Calculated properties

| Crystal | Symmetry | Case | experiment | Theory | Remark | Result |
|---|---|---|---|---|---|---|
| W | Im-3m | - | volume 15.85 Å³/atom (298 K, diffraction) | PBE | - | average volume per atom 16.1 Å³ per atom |
| Tl2O | - | isolated sheet | - | PBE+SOC | - | electron affinity 3.64 eV |
| Pt2CuIn | P4/mmm | - | - | PBEsol | - | average volume per atom 15.2 Å³ per atom |
| trigonal HfRuN2 | P3m1 | on the lattice of HfNbN2 | - | PBEsol | - | Fermi velocity averaged over the Fermi surface 2.319 10⁵ m/s |
| InGaSSe | - | isolated sheet | - | HSE03 | - | electron affinity 4.37 eV |
| MgO | R-3m | +0.5% biaxial strain in the (0001) plane | unstrained MgO (Fm-3m): volume 9.33 Å³/atom (298 K, diffraction) | PBEsol | - | average volume per atom 9.5 Å³ per atom |
| monoclinic Pb7S5Te2 | C2/m | - | - | r²SCAN+rVV10 | - | hole effective mass mh* harmonically averaged over directions 0.160 m_e |
| NaCl-type LiBr | - | at 1 GPa | LiBr (Fm-3m) at ambient pressure: volume 20.81 Å³/atom (diffraction) | PBE | - | average volume per atom 20.3 Å³ per atom |
| Ru3Ni2 | P4/mmm | - | - | revTPSS | doubtful: it includes the strain energy of another functional's geometry | formation energy per atom 0.19 eV/atom |
| NaYZr2O6 | Pmm2 | on the lattice of NaLaZr2O6 | - | PBEsol | - | mean nearest-neighbor separation 2.097 angstrom; mean distance d_avg of the 8 nearest atoms from the Y site 2.543 angstrom |
| ZrPtS4 | - | isolated sheet, -1% uniaxial strain in its plane, at right angles to a shortest lattice vector | - | LDA | - | VBM depth below vacuum 6.00 eV |
| YSc2N3 | Immm | - | - | PET-OMAD-S (machine-learned potential) | - | min. optical phonon freq. at Γ (imag. as negative) 187.3 1/cm |
| tetragonal Pb2ZrNbO6 | P4mm | at 7.5 GPa | - | PBEsol | - | density of states N(E) averaged over approximately EF ± 0.2 eV 0.399 states/eV per atom |
| Ba2ZrNbO6 | Fm-3m | - | - | SevenNet-l3i5 (machine-learned potential) | - | average volume per atom 14.9 Å³ per atom |
| tetragonal YHF2 | P4/mmm | - | - | LDA | - | hole effective mass mh* harmonically averaged over directions 0.718 m_e; polycrystalline shear modulus in the Voigt-Reuss-Hill approximation 26.88 GPa; VRH Young's modulus 70.91 GPa; stiffness matrix element C11 241.1 GPa; stiffness matrix element C12 12.61 GPa |
| orthorhombic Hg4Se3Te | Pmm2 | - | - | LDA | - | average volume per atom 29.5 Å³ per atom |